First-principles data

When rhombohedral BiAlO3 (bismuth aluminum oxide) (space group R-3c, no. 167) is calculated with PBE, the hole effective mass (harmonic mean over directions) is 1.041 m0. We ran PET-OMat-S (machine-learned potential) on hcp magnesium (space group P6_3/mmc, no. 194) (pressure: 1.5 GPa) and found that its cell volume per atom is 21.7 A^3/atom. As measured, Mg (P63/mmc) at ambient pressure has a volume of 23.24 Å³/atom (diffraction). We ran HSE06@PBE on alpha-NaFeO2-type SrHfN2 and found that its calculated smallest direct gap is 1.944 eV. When an atomically thin sheet of NbSSe is calculated with PBE (remark: doubtful), the work function is 5.63 eV. We ran PBEsol on monoclinic Hf2TiCrN4 (hafnium titanium chromium nitride) (space group P2/m, no. 10) ((100) in-plane biaxial strain of +3%) and found that its magnetic moment per atom is 0.17 μB per atom. We ran PBE on rhombohedral InGaSe3 (indium gallium selenide) (space group R32, no. 155) (remark: doubtful: it includes the strain energy of another functional's geometry) and found that its ΔH_f is -0.42 eV atom⁻¹. When trigonal Cd4SSe2Te (space group P3m1, no. 156) ((0001) in-plane biaxial strain of -1%) is calculated with PBEsol (remark: without LO-TO splitting), the highest optical phonon frequency at Γ is 272 cm^-1. When Fe2PtNi (space group Pmmm) is calculated with revPBE, the average DOS within approximately ±0.2 eV of the Fermi level is 0.595 states/eV per atom, the mean Fermi velocity ⟨v_F⟩ is 4.302 10⁵ m/s, the electron spin polarization in an energy window around E_F is -41.98 % and the largest single-site spin moment (m_max) is 2.727 Bohr magnetons. We ran PET-MAD-S 1.6 (machine-learned potential) on defect chalcopyrite mercury indium selenide ((001) in-plane biaxial strain of -1.5%) and found that its cell volume per atom is 29.0 A^3/atom. Measurements on unstrained HgIn2Se4 (I-4) find a volume of 28.00 Å³/atom (diffraction). We ran MACE-MPA-0 (machine-learned potential) on orthorhombic SrPbHf2S6 (strontium lead hafnium sulfide) (space group Amm2, no. 38) and found that its softest optical mode frequency at q = 0 (negative if unstable) is 19.68 cm^-1. When NiAs-type IrSn (space group P63/mmc) is calculated with PBE, the average DOS within approximately ±0.2 eV of the Fermi level is 0.396 states/eV per atom and the mean Fermi velocity ⟨v_F⟩ is 7.494 10⁵ m/s. When Hg3SeTe2 (space group P3m1) (-1.2% uniaxial strain along [0001]) is calculated with PET-OMAD-S (machine-learned potential), the cell volume per atom is 32.6 A^3/atom. We ran PBEsol on monoclinic intermetallic Pt4Pd (space group C2/m, no. 12) ((001) in-plane biaxial strain of +1%) and found that its average DOS within approximately ±0.2 eV of the Fermi level is 1.816 states/eV per atom, its total energy per atom referenced to zero strain is 2.527 meV atom⁻¹ and its average in-plane normal stress (+ tensile, − compressive) is 2.708 GPa. When cubic Ge3As4 (space group I-43d, no. 220) ((001) in-plane biaxial strain of -1.6%) is calculated with PBEsol (remark: without LO-TO splitting), the highest optical phonon frequency at Γ is 264 cm^-1. We ran AM05 on tetragonal ordered Hf0.75Zr0.25O2 (space group P-4m2, no. 115) ((100) in-plane biaxial strain of -1.6%) and found that its m_e* is 0.86 m0. We ran PBE on W2CrO9 (space group Cmmm) and found that its average DOS within approximately ±0.4 eV of the Fermi level is 0.234 states/eV per atom. We ran vdW-DF-C09 on monoclinic MoP2 (molybdenum diphosphide) (space group C2/m, no. 12) (remark: doubtful: it includes the strain energy of another functional's geometry) and found that its ΔH_f is -0.56 eV atom⁻¹. We ran PET-MAD-S 1.6 (machine-learned potential) on TaNbN2 (space group P-6m2) (+3% biaxial strain in the (11-20) plane) and found that its softest optical mode frequency at q = 0 (negative if unstable) is 138.2 cm^-1. We ran PBEsol on rhombohedral Cd3Ga2O6 (cadmium gallium oxide) (space group R3m, no. 160) and found that its ΔH_f is -1.32 eV atom⁻¹. We ran PBEsol on chalcopyrite zinc silicon arsenide ((001) in-plane biaxial strain of -1%) and found that its total energy per atom referenced to zero strain is 1.638 meV atom⁻¹ and its average in-plane normal stress (+ tensile, − compressive) is -1.192 GPa. We ran PBEsol on rhombohedral intermetallic Cu4PtNi2Al (space group R-3m, no. 166) (pressure: 6 GPa) and found that its average DOS within approximately ±0.2 eV of the Fermi level is 0.494 states/eV per atom. We ran optB88-vdW on an atomically thin sheet of AlGaCdS4 (aluminum gallium cadmium sulfide) and found that its calculated band gap is 0.00 eV. We ran PBEsol on monoclinic PbSO3 (lead sulfite) (space group P2_1/m, no. 11) (ε_[001] = -2%, uniaxial) and found that its distance from sulfur to the furthest atom in its first coordination sphere is 1.542 Å and its average lateral strain is 0.486 %. We ran PET-OMat-S (machine-learned potential) on rhombohedral ordered PbS0.4Se0.6 (space group R-3m, no. 166) and found that its B_0 is 47 GPa.